Computed values

formula & symmetry & system & functional & result & experimental value \\
\hline
LiVMoS4 & Pmma & - & HSE06 hybrid DFT & calculated least direct gap 1.55 eV & - \\
Ca$_3$V$_2$H$_4$Si$_2$O$_8$ & I4$_1$/acd & - & HSE06 hybrid DFT & calculated least direct gap 3.47 eV & - \\
KTaWMoSe$_6$ & P$\bar{6}$ & ISPIN = 1 & r2SCAN+rVV10 & calculated least direct gap 1.18 eV & - \\
Ba$_9$As$_2$Se$_6$ & Cmcm & - & r2SCANh & calculated least direct gap 1.74 eV; calculated band gap with spin-orbit coupling 1.72 eV; density 4.75 g/cm³; energy above competing phases 30 meV/atom & - \\
Sr$_3$SbBO$_3$ & P6$_3$/mmc & - & HSE06 hybrid DFT & calculated least direct gap 3.03 eV; calculated band gap with spin-orbit coupling 2.76 eV & - \\
TiSi2O6 & C2/c & - & HSE06 hybrid DFT & calculated least direct gap 5.35 eV; density 3.17 g/cm³ & - \\
actinium iron gallium oxide Ac$_2$FeGaO$_6$ & C2/m & - & HSE06 hybrid DFT & calculated least direct gap 3.32 eV; density 9.02 g/cm³; energy above competing phases 7 meV/atom & - \\
RaTe (radium telluride) & Pm$\bar{3}$m & - & HSE06 hybrid DFT & calculated least direct gap 1.81 eV; calculated band gap with spin-orbit coupling 1.66 eV & - \\
magnesium zinc beryllium selenide MgZnBe$_2$Se$_4$ & Pc & - & HSE06 hybrid DFT & calculated least direct gap 3.75 eV & - \\
Ca2HfTiO6 & P21/c & - & HSE06 hybrid DFT & calculated least direct gap 4.64 eV & - \\
Ca2Al2Sn2O9 & Pbcn & - & HSE06 hybrid DFT & calculated least direct gap 4.89 eV; calculated band gap with spin-orbit coupling 4.89 eV; density 4.64 g/cm³; energy above competing phases -22 meV/atom & - \\
Rb$_2$SiO$_3$ (rubidium metasilicate) & Cmce & - & HSE06 hybrid DFT & calculated least direct gap 5.02 eV; density 3.61 g/cm³; energy above competing phases 17 meV/atom & - \\
zinc beryllium telluride ZnBe$_3$Te$_4$ & I$\bar{4}$2m & - & HSE06 hybrid DFT & calculated least direct gap 2.72 eV; calculated band gap with spin-orbit coupling 2.41 eV & - \\
Sr6Mn2TiGe3O18 & P3m1 & - & HSE06 hybrid DFT & calculated least direct gap 2.75 eV & - \\
Mg$_6$Zn$_5$Ga$_2$Sb$_2$O$_{18}$F$_2$ & I$\bar{4}$ & - & HSE06 hybrid DFT & calculated least direct gap 3.70 eV & - \\
lanthanum yttrium nitride LaYN$_2$ & Pnma & - & r2SCAN meta-GGA & calculated least direct gap 1.13 eV & - \\
Mg$_4$Al$_6$O$_{12}$Te & I$\bar{4}$3m & - & HSE06 hybrid DFT & calculated least direct gap 4.52 eV & - \\
copper tungsten telluride Cu$_2$WTe$_4$ & I$\bar{4}$2m & - & HSE06 hybrid DFT & calculated least direct gap 1.29 eV; calculated band gap with spin-orbit coupling 0.93 eV & - \\
yttrium tin fluoride YSnF$_7$ & P2$_1$ & - & HSE06 hybrid DFT & calculated least direct gap 7.23 eV & - \\
cesium barium strontium oxide Cs$_2$Ba$_2$SrO$_4$ & P3m1 & - & HSE06 hybrid DFT & calculated least direct gap 2.80 eV; calculated band gap with spin-orbit coupling 2.41 eV & - \\
RbAuCl$_4$ (rubidium tetrachloroaurate) & C2/c & - & HSE06 hybrid DFT & calculated least direct gap 3.20 eV; calculated band gap with spin-orbit coupling 3.16 eV & optical gap = 2.37 eV (layered ABX4 type, monoclinic, powder absorption spectroscopy) \\
strontium zinc oxide Sr$_2$Zn$_3$O$_5$ & Immm & - & HSE06 hybrid DFT & calculated least direct gap 2.63 eV; calculated band gap with spin-orbit coupling 2.00 eV; density 5.78 g/cm³; energy above competing phases 95 meV/atom & - \\
Li$_4$CaLa$_2$Al$_2$N$_6$ & C2/m & - & HSE06 hybrid DFT & calculated least direct gap 3.08 eV; density 4.22 g/cm³ & - \\
potassium calcium tantalum oxide KCa$_2$Ta$_3$O$_{10}$ & P2$_1$/c & - & HSE06 hybrid DFT & calculated least direct gap 4.26 eV & - \\
Na$_3$V(SO$_4$)$_3$ & R$\bar{3}$ & - & HSE06 hybrid DFT & calculated least direct gap 3.13 eV & - \\
Mg$_2$SiO$_4$ (magnesium orthosilicate) & Imma & - & HSE06 hybrid DFT & calculated least direct gap 6.60 eV; density 3.49 g/cm³; energy above competing phases 52 meV/atom & Mg2SiO4 (forsterite, Pnma): band gap = 8.7 eV (300 K, normal-incidence specular reflectance); Mg2SiO4 (olivine, Pnma): density = 3.217 g/cm³ \\
chalcopyrite zinc silicon nitride & - & - & HSE06 hybrid DFT & calculated least direct gap 4.77 eV; density 4.92 g/cm³; energy above competing phases 10 meV/atom & - \\
BaSnAs2 & I4/mcm & - & r2SCANh & calculated least direct gap 1.42 eV; density 5.90 g/cm³; energy above competing phases 15 meV/atom & - \\
lanthanum magnesium palladium oxide La$_2$MgPdO$_6$ & P2$_1$/c & - & HSE06 hybrid DFT & calculated least direct gap 3.42 eV; calculated band gap with spin-orbit coupling 3.38 eV & - \\
CsScF4 & Pmmn & - & HSE06 hybrid DFT & calculated least direct gap 8.59 eV & - \\
calcium ferrite-type CaAl$_2$O$_4$ & Pnma & - & HSEsol & calculated least direct gap 6.69 eV; density 4.08 g/cm³; energy above competing phases 30 meV/atom & CaAl2O4 (monoclinic, P21/c): density = 2.98 g/cm³ (298 K) \\
Li$_4$Be$_4$Sb$_3$As & I$\bar{4}$2m & - & HSE06 hybrid DFT & calculated least direct gap 1.73 eV; calculated band gap with spin-orbit coupling 1.51 eV & - \\